Calculated properties

At the r2SCAN+rVV10 level, Be₃TeSe₂ [P6₁] shows a V/N of 19 A^3/atom.
At the r2SCAN+rVV10 level, Bi6Zn2Te4Se2S5 [P-3m1] shows a V/N of 28 A^3/atom.
According to r2SCAN+D4, HfMo6S14Br6Cl6 [R-3m] has a V/N of 26 A^3/atom.
According to DFT (PBEsol), BiAl₂Pd₂Rh [P4/nmm] has a V/N of 17 A^3/atom.
According to hybrid DFT (HSE06), Ti₈PbGe₁₅O₄₈ [P1] has a V/N of 13 A^3/atom.
At the r2SCAN+U level, PbV2O7 [Pa-3] shows a V/N of 18 A^3/atom.
According to DFT (PBEsol), Os₂Re₆HfScHo₂ [P3m1] has a V/N of 17 A^3/atom.
At the DFT (r2SCAN) level, Sc12Co6Sn [Im-3] shows a V/N of 19 A^3/atom.
According to DFT (r2SCAN), WNdN₃ [Pca2₁] has a V/N of 13 A^3/atom.
At the hybrid DFT (HSE06) level, NiNaRbAs₂ [Cmcm] shows a V/N of 24 A^3/atom.
According to vdW-DF3-opt2, WSeS [Pc] has a V/N of 19 A^3/atom.
At the DFT (r2SCAN) level, Rb₄Ba₄TiNb₂WO₁₇ [P1] shows a V/N of 18 A^3/atom.
According to r2SCAN+rVV10, SrTa2N4 [Cmcm] has a V/N of 12 A^3/atom.
According to DFT (r2SCAN), Ag₃CaF₆ [Cmmm] has a V/N of 16 A^3/atom.
At the DFT (r2SCAN) level, Th₂O₂S [P-3m1] shows a V/N of 18 A^3/atom.
At the DFT (r2SCAN) level, Pt4AgAu [P3m1] shows a V/N of 16 A^3/atom.
According to DFT (r2SCAN), MnAs [P6₃/mmc] has a V/N of 18 A^3/atom. When MnAs (Pnma) is measured, the volume is 16.73 Å³/atom (diffraction).
According to r2SCAN+rVV10, In₇TlP₈ [Fmm2] has a V/N of 26 A^3/atom.
According to DFT (r2SCAN), beta′-RuTa has a V/N of 16 A^3/atom. As measured, RuTa (P4/mmm) has a volume of 15.96 Å³/atom (diffraction).
According to DFT (r2SCAN), NbHf₂N₃ [Cmcm] has a V/N of 11 A^3/atom.
At the DFT (r2SCAN) level, AlTi₃Si₂ [Pnma] shows a V/N of 15 A^3/atom.
According to DFT (r2SCAN), Ba3Ge2S2 [P2/c] has a V/N of 34 A^3/atom.
According to r2SCAN+rVV10, Cs2RbMg3F9 [R-3m] has a V/N of 15 A^3/atom.
According to r2SCAN+rVV10, KNaH₄N₆O₁₈ [P1] has a V/N of 12 A^3/atom.